Calculated properties

formula	space group	case	method	remark	volume [Å3/atom]	experimental value
VMoTaO6	P4_2nm	-	DFT (PBEsol)	not the ground state; doubtful	10.8	-
TaNb5Ir2	P-4m2	-	DFT (PBEsol)	-	16.7	-
Ti2CN	P-3m1	P-3m1 site ordering, fraction of unlike pairs = 100%	DFT (PBEsol)	-	9.7	-
IrCo2PdSi4	Pmmm	-	DFT (PBEsol)	-	12.1	-
BaCa2Al2Ga2	R-3m	-	DFT (PBEsol)	-	26.4	-
C3H9ISn	P2_1/m	-	rVV10	-	13.2	-
Ca3Ga4Si2	C2/m	-	PET-OMat-S (machine-learned potential)	-	22.4	-
WAs	Cmcm	-	SevenNet-0 (machine-learned potential)	doubtful: it relaxed to a cell whose proportions differ from the given one's by over 8%	16.2	-
MgAt2	I-42d	-	HISS	-	46.4	-
Li3SeH	Pm-3m	+0.5% biaxial strain in the (111) plane	SG4	-	11.9	-
WTa2Al8	C2/m	-2% uniaxial deformation along [001]	PET-MAD-S 1.6 (machine-learned potential)	-	15.3	-
In4Ga2P5As	P3m1	+4.5% uniaxial deformation along [1-100]	PET-MAD-S 1.6 (machine-learned potential)	-	24.8	-
CI3F3Si	C2/m	under 4.5 GPa	PET-OMAD-S+D3(BJ) (machine-learned potential)	-	21.1	-
SrAuO2	P4/mmm	-	SevenNet-l3i5 (machine-learned potential)	-	15.8	-
SrLa2Cu3Ag3	P-62m	-	PET-OMat-S (machine-learned potential)	-	23.6	-
BiRuF6	R-3	-	MACE-MPA-0 (machine-learned potential)	-	16.7	-
Mg2Hg3SeSTe3	C2221	-	DFT (PBEsol)	-	31.0	-
Ba2MnTeO6	P4/mmm	P4/mmm site ordering, fraction of unlike pairs = 67%	DFT (r2SCAN)	-	14.0	Ba2MnTeO6 (Fm-3m): volume 13.91 Å³/atom (diffraction)
HfZrSeO5	Pm	-0.5% uniaxial deformation along [010]	rev-vdW-DF2	-	13.4	-
CoNi5O8	F-43m	-	DFT (PBEsol)	doubtful	9.3	-
C12H12S4	P2_1/c	under 4 GPa	HSE06+D3(BJ)	-	8.5	C12H12S4 (P21/c) at ambient pressure: volume 10.66 Å³/atom (296 K, diffraction)
LuAg2	P6/mmm	-	PET-MAD-S 1.6 (machine-learned potential)	-	20.6	-
ScNi2Ga7	I4/mmm	-	DFT (r2SCAN)	-	15.6	-
C20H16Cl4Cu4P4	P-1	-	HSE06+D3(BJ)	-	12.3	-
SbS	P-3m1	-1% biaxial strain in the (0001) plane	r2SCAN+D4	-	25.8	-
Fe2TeSeS2	Pm	-	DFT (r2SCAN)	-	16.4	-
Nb5WCr4	P4/mmm	-	DFT (PBEsol)	-	14.8	-
YCo3B2	P6/mmm	-	SevenNet-l3i5 (machine-learned potential)	-	10.9	volume 11.01 Å³/atom (diffraction)
NbCoCu4	F-43m	-3% isotropic strain within the (001) plane	r2SCAN+rVV10	-	11.7	-
Ti3VSe3Te5	P3m1	-	rev-vdW-DF2	-	24.8	-
C4H12Cl2PtS2	P2_1/c	under 1 GPa	rVV10	-	10.7	-
Sc4FeAl3	P4/mmm	+1.6% isotropic strain within the (001) plane	DFT (PBEsol)	-	17.9	-